DFT results

DFT-PBEsol predicts that Zr4AgIn3 [P4/mmm] has a V/N of 20.7 Å³ per atom. As measured, Y2WO6 (P212121) has a volume of 12.98 Å³/atom (diffraction). PET-OMat-S (machine-learned potential) gives Y2WO6 [C2/m] a V/N of 13.5 Å³ per atom. DFT-r2SCAN predicts that Ta3Mo4 [I4/mmm] has a V/N of 16.5 Å³ per atom. PET-MAD-S 1.6 (machine-learned potential) gives Y4Ag3In [P4/mmm] a V/N of 24.6 Å³ per atom. In experiments on unstrained Gd2O3 (Ia-3), the volume is 15.70 Å³/atom (diffraction). DFT-PBEsol predicts that hexagonal Gd2O3 [P-3m1] (+0.5% biaxial strain in the (10-10) plane) has a V/N of 13.9 Å³ per atom. Measurements on C4H7I2NS2 (Cc) at ambient pressure find a volume of 15.58 Å³/atom (293 K, diffraction). rVV10 predicts that C4H7I2NS2 [Cc] (at 2.5 GPa) has a V/N of 13.1 Å³ per atom. When unstrained Ti2Sn (P63/mmc) is measured, the volume is 17.81 Å³/atom (diffraction). DFT-PBEsol gives Ti2Sn [P63/mmc] (biaxial ε_∥ = +1.2%, (10-10) plane) a V/N of 18.0 Å³ per atom. PET-OMat-S (machine-learned potential) gives Mo2W2PdPt7 [Pmm2] (biaxial ε_∥ = -0.75%, (001) plane) a V/N of 15.2 Å³ per atom. PET-OMAD-S (machine-learned potential) predicts that Ag2PbSnO4 [P-6m2] (at 9 GPa) has a V/N of 15.2 Å³ per atom. DFT-r2SCAN predicts that Ga7As6Sb [R3m] (biaxial ε_∥ = +1%, (0001) plane) has a V/N of 24.0 Å³ per atom. DFT-r2SCAN predicts that SnPbS2 [Pmmm] has a V/N of 25.6 Å³ per atom. In the lab, C6H5ClN2O2 (Pc) shows a volume of 11.31 Å³/atom (293 K, diffraction). rVV10 gives C6H5ClN2O2 [Pc] a V/N of 10.6 Å³ per atom.